Calculated properties

titanium chromium nitride (Ti₂CrN₃) (P-3m1) was studied in WC, where its D(E) averaged from about 0.2 eV below to about 0.2 eV above EF equals 0.472 states/eV per atom, its spin polarisation in the vicinity of the Fermi level equals 12.64 % and its maximum spin magnetic moment on a single atom equals 1.936 μB.
Within MACE-MPA-0 (machine-learned potential), In2MnSnTe4 (I-42m) is found to have an E_form of -0.20 eV per atom.
A two-dimensional structure of HfSnSe₂Te₂ was studied in rSCAN (remark: doubtful), where its E_vac − EF equals 5.35 eV.
Within PBE+D3(BJ), ordered W₀.₅Mo₀.₅S₂ (P-3m1) (+1% biaxial strain parallel to (0001)) is found to have a cell parameter a of 3.182 Å, a lattice constant c of 24.11 Å, a volumetric mass density of 6.408 g/cc, an average nearest-neighbor distance ⟨dNN⟩ of 2.410 Å, a minimum distance from W to its nearest neighbors of 2.414 Å and a longest W bond length in the first coordination shell of 2.414 Å.
Within DFT-PBE, cadmium nickel oxide (CdNi₃O₄) (C2/m) is found to have a magnetization M of 0.00 μ_B/atom.
Within DFT-PBEsol, Fe2Pt3Ni3 (P4mm) is found to have a cell volume per atom of 12.6 Å³ per atom.
Hf2ZrVSe8 (P-3m1) (-2% biaxial strain in the (0001) plane) was studied in PBE+D3(BJ), where its cell parameter a equals 3.576 Å, its lattice constant c equals 24.07 Å, its volumetric mass density equals 7.042 g/cc, its average nearest-neighbor distance ⟨dNN⟩ equals 2.618 Å, its minimum distance from Se to its nearest neighbors equals 2.527 Å and its longest Se bond length in the first coordination shell equals 2.657 Å.
the Ni-Ag compound NiAg (R-3m) (+3% biaxial strain parallel to (11-20)) was studied in DFT-r2SCAN, where its DOS(EF) equals 1.006 states/eV per atom and its avg. Fermi velocity vF equals 3.381 10⁵ m/s.
iron cobalt silicide (FeCoSi₄) (R-3m) was studied in MACE-MPA-0 (machine-learned potential), where its cell volume per atom equals 13.0 Å³ per atom.
Within DFT-PBE, Hf3TiC2N2 (P4mm) is found to have a cell parameter a of 3.214 Å, a lattice constant c of 9.046 Å, a volumetric mass density of 11.29 g/cc and an average nearest-neighbor distance ⟨dNN⟩ of 2.200 Å.
Within PET-OMat-S (machine-learned potential), tantalum tungsten titanium silicide (TaWTi₂Si₄) (Pmm2) is found to have a lowest optical-branch frequency at the BZ center (negative for an imaginary mode) of 88.35 cm^-1.
Within DFT-PBE, Pt3Zn3Sn2 (Pm) is found to have a minimum distance from Sn to its nearest neighbors of 2.625 Å and a longest Sn bond length in the first coordination shell of 3.054 Å.
As measured, YTaO4 (P2/c) has a formation enthalpy of -2067 kJ/mol (M' monoclinic, powder, 298 K, oxide melt solution calorimetry with literature oxide enthalpies). Within DFT-r2SCAN, M'-yttrium tantalate (P2/c) (remark: doubtful: it includes the strain energy of another functional's geometry) is found to have an E_form of -3.56 eV per atom.
Within DFT-r2SCAN, the Zr-Cd compound ZrCd₃ (Pm-3m) is found to have a theoretical band gap of 0.00 eV.
Within DFT-PBEsol, ordered MgTe₀.₂₅Se₀.₂₅S₀.₅ (Cm) is found to have an E_form of -1.19 eV per atom.
ordered CsGe₀.₅Sn₀.₅BrCl₂ (I4/mmm) was studied in DFT-r2SCAN, where its conduction-band effective mass equals 0.12 m_0.